Calculated properties

We ran r2SCAN on Sr$_{2}$Pt$_{6}$Si(0001) surface [R-3m] and found that its surface energy is 1.0 J/m2.
We ran HSE06, with the vacuum from r2SCAN+rVV10 on Tl$_{2}$TeCl$_{6}$(1 1 1) surface [Fm-3m] and found that its ionisation energy by HSE06 is 6.90 eV and its electron affinity by HSE06 at the most stable face is 3.80 eV.
When BaHfSeS$_{2}$ [Pnma] is calculated with HSE06, the theoretical least direct gap is 1.48 eV and the theoretical band gap with spin-orbit coupling is 1.43 eV.
When Pd$_{2}$SeI$_{2}$ [I4$_{1}$/amd] is calculated with HSE06, the theoretical band gap is 1.5 eV.
We ran r2SCAN+rVV10 on Cs1 Ga1 Sb2 [P42/mnm] and found that its energy of formation is -0.5 eV/atom.
We ran DD-RSH-CAM with spin-orbit coupling on SrAg$_{2}$SiS$_{4}$ [I222] and found that its theoretical excess of the least direct gap over the band gap by DD-RSH-CAM is 0.41 eV.
When Ni12Ga4B [Im-3m] is calculated with r2SCAN, the volume is 11 Å³/atom.
When RbCuHfS3 [Cmcm] is calculated with HSE06, the theoretical least direct gap is 1.67 eV and the theoretical band gap with spin-orbit coupling is 1.65 eV. In experiments on RbCuHfS3 (Cmcm), the band gap is 1.7 eV (powder, diffuse reflectance).
When CsAlSb$_{4}$Si$_{2}$Se$_{12}$ [P-42c] is calculated with r2SCAN+rVV10, the theoretical band gap is 1.9 eV.
We ran HSE06 on GeSiO4 [P3121] and found that its net moment is 0.0 μB/atom.
When Cs2InGaF6 [R-3m] is calculated with r2SCAN, the energy of formation is -2.8 eV/atom.
We ran r2SCAN on MnFe$_{6}$Si [Cmmm] and found that its energy of formation is -0.1 eV/atom.